Simulation summary

Na$_4$Li$_3$Mn$_5$O$_{12}$ in C2/m by PBE+U -> formation energy per atom -2.03 eV per atom
Mg3SnSe2Te2 in Pmmm, +2.25% uniaxial strain along [001] by DFT (PBEsol) -> mean atomic volume 25.0 Å³/atom
Ni4GeSi3 in Amm2, +1.5% biaxial strain in the (001) plane by GFN1-xTB (tight binding) -> E(ε) − E(0) 2.401 meV per atom, mean in-plane stress σ$_∥$ (positive = tensile) 1.432 GPa
zinc blende TaC by DFT (PBE) -> mean atomic volume 14.1 Å³/atom; vs experimental value: TaC (Fm-3m): volume 11.04 Å³/atom (diffraction)